First-principles data

compound & space group & method & shear modulus [GPa] & Young's modulus E [GPa] & experiment \\
\hline
LiZn2InS4 & I-42m & r²SCAN & 26 & 67 & - \\
VY$_3$O$_6$ & R-3 & r2SCAN+U & 26 & 73 & - \\
NbB$_4$ & P6$_3$/mmc & GGA-PBEsol & 150 & 377 & - \\
MgZr2SnSe6 & R3 & r2SCAN+rVV10 & 23 & 61 & - \\
AlIr$_3$Ge$_3$ & P4$_1$2$_1$2 & r²SCAN & 87 & 224 & - \\
Cu$_2$LaP$_2$ & I4/mmm & r²SCAN & 44 & 115 & - \\
cubic SnBaO$_3$ & Pm-3m & r²SCAN & 103 & 253 & shear modulus = 99.9 GPa (ceramic, 298 K, 95% dense), Young's modulus = 244 GPa (powder, ultrasonic pulse-echo) \\
NaC$_6$ & R-3m & r²SCAN & 94 & 227 & - \\
FeZn$_2$F$_6$ & C2/m & r2SCAN+U & 21 & 57 & - \\
Mg4Te3Se & P-4m2 & r2SCAN+rVV10 & 14 & 37 & - \\
VCrB8 & P2/m & r2SCAN+rVV10 & 265 & 593 & - \\
AlZnNaS$_3$ & Pmn2$_1$ & r²SCAN & 22 & 58 & - \\